{"formula": "hexagonal BaTlS6I", "sg": "No. 187", "xc": "HSE06 hybrid DFT", "volume [Å³ per atom]": 33.6}
{"formula": "SrPt2Cu3", "sg": "P6/mmm", "xc": "HSE06 hybrid DFT", "density of states within about 0.2 eV of the Fermi energy [states/eV per atom]": 0.238}
{"formula": "tetragonal TaMo4", "sg": "No. 87", "xc": "DFT-LDA", "calculated energy band gap [eV]": 0.00}
{"formula": "trigonal GeTe2", "sg": "No. 164", "xc": "WC", "volume [Å³ per atom]": 27.2}
{"formula": "rhombohedral CsNS3", "sg": "No. 160", "xc": "r2SCAN+SOC", "remark": "doubtful: it includes the strain energy of another functional's geometry", "ΔHf [eV/atom]": -0.09}
{"formula": "tetragonal In2SnS", "sg": "No. 122", "xc": "mBEEF", "volume [Å³ per atom]": 31.4}
{"formula": "tetragonal VGaCo2", "sg": "No. 123", "xc": "LAK", "magnetic moment [μB/atom]": 0.50, "measured": "VGaCo2 (Fm-3m): saturation moment per atom 0.48 μB"}
{"formula": "wurtzite InP", "sg": "No. 186", "xc": "HSE06 hybrid DFT", "calculated energy band gap [eV]": 1.45, "measured": "InP (P63mc): band gap 1.42 eV (nanostructure, 300 K, photoluminescence)"}
{"formula": "monoclinic CaCdAl8O14", "sg": "No. 5", "case": "uniaxial [010] strain of -0.75%", "xc": "DFT-LDA", "calculated min. direct gap [eV]": 3.367}
{"formula": "MgBeGe2As3P", "sg": "P1", "xc": "DFT (PBEsol)", "average bond length from As to its 4 closest atoms [Å]": 2.429}
{"formula": "monoclinic Rh5Pb", "sg": "No. 10", "xc": "DFT (PBEsol)", "remark": "doubtful: it relaxed to a cell whose proportions differ from the given one's by over 8%", "calculated energy band gap [eV]": 0.00}
{"formula": "trigonal GaB2Sb3", "sg": "No. 156", "xc": "DFT (PBEsol)", "lowest zone-center optical phonon frequency (negative if imaginary) [1/cm]": 48.57, "κl,avg (300 K) [W m⁻¹ K⁻¹]": 28.88, "κL (⊥ c, 300 K) [W m⁻¹ K⁻¹]": 34.74, "κL along the c axis at room temperature [W m⁻¹ K⁻¹]": 17.15, "Tr(κL)/3 at room temperature with zero isotopic mass variance [W m⁻¹ K⁻¹]": 30.13}
{"formula": "Cs2SeI4", "sg": "I4/mmm", "case": "-2.4% biaxial strain in the (001) plane", "xc": "r2SCAN meta-GGA", "lowest zone-center optical phonon frequency (negative if imaginary) [1/cm]": 13.13, "mean high-frequency relative permittivity": 3.754, "static refractive index n(0) averaged over directions": 1.938}
{"formula": "cubic Mo6RhAg", "sg": "No. 200", "xc": "PET-OMat-S (machine-learned potential)", "ΔHf [eV/atom]": 0.19}
{"formula": "tetragonal Ru2CuAl3", "sg": "No. 123", "xc": "SevenNet-l3i5 (machine-learned potential)", "compression modulus [GPa]": 149}
{"formula": "trigonal HfTiNS", "sg": "No. 164", "xc": "MACE-MPA-0 (machine-learned potential)", "c44 [GPa]": 104.0, "Poisson's ratio (Hill)": 0.266, "longitudinal acoustic velocity (polycrystalline average) [km s⁻¹]": 5.836, "shear sound speed (polycrystalline) [km s⁻¹]": 3.296, "Debye temperature (elastic) [K]": 459.5}
{"formula": "cubic ScZrRuIr", "sg": "No. 216", "xc": "r2SCAN meta-GGA", "density of states within about 0.2 eV of the Fermi energy [states/eV per atom]": 0.235}
{"formula": "rhombohedral LiScSn2O6", "sg": "No. 146", "case": "uniaxial [0001] strain of +2.4%", "xc": "ωB97X", "calculated min. direct gap [eV]": 9.126, "E_strain [meV atom⁻¹]": 4.075, "uniaxial stress (tension positive) [GPa]": 4.979}
{"formula": "Rb2Na2STe", "sg": "P4mm", "xc": "DFT (PBEsol)", "lowest zone-center optical phonon frequency (negative if imaginary) [1/cm]": 49.06, "mean high-frequency relative permittivity": 4.061, "κl,avg (300 K) [W m⁻¹ K⁻¹]": 0.840, "κL (⊥ c, 300 K) [W m⁻¹ K⁻¹]": 0.926, "κL along the c axis at room temperature [W m⁻¹ K⁻¹]": 0.667, "Tr(κL)/3 at room temperature with zero isotopic mass variance [W m⁻¹ K⁻¹]": 0.842}
{"formula": "ZnHfO3", "sg": "R-3", "xc": "DFT (PBEsol)", "mean high-frequency relative permittivity": 4.774, "static refractive index n(0) averaged over directions": 2.185, "birefringence (ne − no)": -0.132}
{"formula": "Be3Hg2ZnTe6", "sg": "P3m1", "xc": "DFT (PBEsol)", "remark": "without LO-TO splitting", "maximum zone-center phonon frequency (no LO-TO splitting) [1/cm]": 484}
{"formula": "monoclinic ordered BeSnP0.5As1.5", "sg": "No. 5", "case": "-1.5% isotropic strain within the (001) plane", "xc": "HSE06 hybrid DFT", "lowest zone-center optical phonon frequency (negative if imaginary) [1/cm]": 87.37}
{"formula": "monoclinic AlGa2P2Sb", "sg": "No. 8", "case": "+2% isotropic strain within the (100) plane", "xc": "PET-OMAD-S (machine-learned potential)", "volume [Å³ per atom]": 23.3}
{"formula": "tetragonal Ti4PtZn", "sg": "No. 123", "xc": "PET-OMat-S (machine-learned potential)", "volume [Å³ per atom]": 16.2}